{"compound": "orthorhombic TlO4Cl", "space_group": "Pnma", "system": "(001) surface, 7.5 Å film", "method": "HSE06", "theoretical bandgap [eV]": 6.38}
{"compound": "BaMgPH", "space_group": "No. 156", "method": "GLLB-SC", "theoretical bandgap [eV]": 3.79}
{"compound": "InMnGaF6", "space_group": "P312", "system": "(11-20) surface, 5.4 Å film", "method": "HISS", "theoretical bandgap [eV]": 5.21}
{"compound": "HfFeGe", "space_group": "No. 129", "method": "HSE06", "theoretical bandgap [eV]": 0.00}
{"compound": "CdZn2STe2", "space_group": "No. 156", "system": "(11-20) face, d_slab = 8.5 Å", "method": "HSE12", "theoretical bandgap [eV]": 2.78}
{"compound": "GaSc2N3", "space_group": "No. 44", "method": "B1WC", "theoretical bandgap [eV]": 3.87}
{"compound": "Pt2Ni3Si2", "space_group": "No. 12", "method": "HSE06", "theoretical bandgap [eV]": 0.00}
{"compound": "Rb2SbSnH", "space_group": "No. 11", "method": "HSE06", "theoretical bandgap [eV]": 0.93}
{"compound": "GdCrO3", "space_group": "Pnma", "system": "(100) surface, 11.0 Å film", "method": "HSE06", "remark": "not the ground state", "theoretical bandgap [eV]": 3.14, "experiment": "GdCrO3 (Pnma): optical gap 3.21 eV (from a Tauc plot for a direct gap, at an unstated temperature, by diffuse reflectance, on a powder)"}
{"compound": "RhAg2F8", "space_group": "No. 12", "method": "HSE06", "remark": "doubtful", "theoretical bandgap [eV]": 0.54}
{"compound": "NaInSi2O6 pyroxene", "system": "(0 0 1) face, d_slab = 10.3 Å", "method": "HSE06", "theoretical bandgap [eV]": 2.92}
{"compound": "Ca2Ni3CuSi2", "space_group": "No. 156", "system": "(11-20) face, d_slab = 6.0 Å", "method": "HSE12s", "theoretical bandgap [eV]": 0.00}
{"compound": "IrRhZnSn", "space_group": "F-43m", "system": "(110) surface, 8.8 Å film", "method": "HSEsol", "theoretical bandgap [eV]": 0.00}
{"compound": "Mn2FeSn", "space_group": "No. 216", "method": "rMS-RPBEl", "theoretical bandgap [eV]": 0.00}
{"compound": "Ru2AlSi", "space_group": "No. 123", "system": "(1 1 0) face, d_slab = 4.1 Å", "method": "PBEsol", "theoretical bandgap [eV]": 0.00}
{"compound": "PtSnSe", "system": "(100) film, ca. 9 Å thick, outermost tin exchanged for germanium", "method": "HISS", "theoretical bandgap [eV]": 0.51}
{"compound": "YScIr6B", "space_group": "No. 216", "method": "optB88-vdW", "theoretical bandgap [eV]": 0.00}
{"compound": "TaNiCu", "space_group": "No. 187", "system": "(11-20) face, d_slab = 8.3 Å", "method": "r2SCAN", "theoretical bandgap [eV]": 0.00}
{"compound": "Rh2AgZn3", "space_group": "No. 123", "system": "(1 0 1) face, d_slab = 11.5 Å", "method": "r2SCAN", "theoretical bandgap [eV]": 0.00}
{"compound": "Ti2CrZn", "space_group": "P4/mmm", "method": "HSE06", "theoretical bandgap [eV]": 0.00}
{"compound": "Co2PdCu3Sn2", "space_group": "Fmmm", "method": "HISS", "theoretical bandgap [eV]": 0.00}
{"compound": "Ba2IrNiZn6", "space_group": "No. 166", "system": "(11-20) face, d_slab = 13.2 Å", "method": "r2SCAN+rVV10", "theoretical bandgap [eV]": 0.00}
{"compound": "HfMo2O8", "space_group": "P-3m1", "system": "sheet, 1 layer", "method": "rev-vdW-DF2", "theoretical bandgap [eV]": 3.37}
{"compound": "RbIn4I5", "space_group": "No. 87", "system": "(1 0 0) face, d_slab = 10.9 Å", "method": "r2SCAN+SOC", "theoretical bandgap [eV]": 2.34}
{"compound": "CaBi2O4", "space_group": "No. 43", "method": "HSE06", "theoretical bandgap [eV]": 2.08}
{"compound": "Sc2Co2Si", "space_group": "No. 71", "system": "(1 0 0) face, d_slab = 5.6 Å", "method": "TM", "theoretical bandgap [eV]": 0.00}
{"compound": "chalcopyrite AgInS2", "space_group": "No. 122", "method": "HSE06", "theoretical bandgap [eV]": 1.55, "experiment": "band gap 1.9 eV (chalcopyrite)"}
{"compound": "ZrTiGe", "space_group": "No. 139", "system": "(0 0 1) face, d_slab = 7.4 Å", "method": "BEEF-vdW", "theoretical bandgap [eV]": 0.00}
{"compound": "Ag2Cu7", "space_group": "No. 139", "method": "HSE06", "theoretical bandgap [eV]": 0.00}
{"compound": "PdIn2", "space_group": "No. 140", "system": "(1 0 0) face, d_slab = 9.8 Å", "method": "r2SCAN+D3(BJ)", "theoretical bandgap [eV]": 0.00}
{"compound": "NiCu5Al6", "space_group": "No. 65", "method": "HSE12s", "theoretical bandgap [eV]": 0.00}
{"compound": "MgSc3Ru2", "space_group": "No. 123", "system": "(1 1 0) face, d_slab = 9.1 Å", "method": "HSE06", "theoretical bandgap [eV]": 0.00}